Calculated properties

[DFT (LDA)] ordered InSbS1.5Te1.5 [R-3m]: ΔE_f = -0.34 eV/atom
[SevenNet-l3i5 (machine-learned potential)] open-framework elemental silicon (Si24): mean atomic volume = 22.0 Å3/atom [expt.: Si (Fd-3m): volume 20.02 Å³/atom (300 K, diffraction)]